First-principles data

Formula	Space group	Method	Result	observed
cubic CaH	Fm-3m, no. 225	DFT (r2SCAN)	volume 16.9 Å³/atom	-
trigonal VSe2	P-3m1, no. 164	DFT-PBEsol	volume 19.1 Å³/atom	-
cubic RbICl2	Pa-3, no. 205	r²SCAN+rVV10	hole mass in the heaviest direction 3.98 mₑ; holes' distance to the next band at their edge 0.10 eV; electrons' least distance to the next band, among the states near their edge 0.00 eV; holes' least distance to the next band, among the states near their edge 0.00 eV; distance from the electrons' edge to the other spin's 0.00 eV; distance from the holes' edge to the other spin's 0.00 eV	-
rhombohedral Rb3AsSe4	R3c, no. 161	DFT-PBEsol	formation energy -0.78 eV/atom	-
tetragonal MgSnP2	P-4m2, no. 115	hybrid DFT (HSE06)	calculated band gap 1.38 eV	-
rhombohedral GaGe2P	R3m, no. 160	hybrid DFT (HSE06)	formation energy -0.21 eV/atom	-
orthorhombic Y7Ir2Se2	Imm2, no. 44	r²SCAN+rVV10	density 7.09 g/cm³; energy above competing phases 7 meV/atom; cohesive energy 5.79 eV/atom; states at Fermi level 0.53 per eV per atom	-
trigonal Co2Os3Ir4C	P-3m1, no. 164	time-dependent r²SCAN	main peak of electron energy loss by TDDFT 33.2 eV	-
cubic MgPdCuSi	F-43m, no. 216	DFT (r2SCAN)	net magnetic moment 0.00 μB/atom	-
orthorhombic BaSiH2	Pnma, no. 62	r²SCAN, averaged at 300 K	mean hole mass 0.72 mₑ	-
trigonal Th3C2N	P-3m1, no. 164	linear response in PBEsol	electron-phonon coupling λ 0.77	-
hexagonal ThRh2	P63/mmc, no. 194	DFT (r2SCAN)	volume 18.9 Å³/atom	volume = 18.09 Å³/atom (diffraction)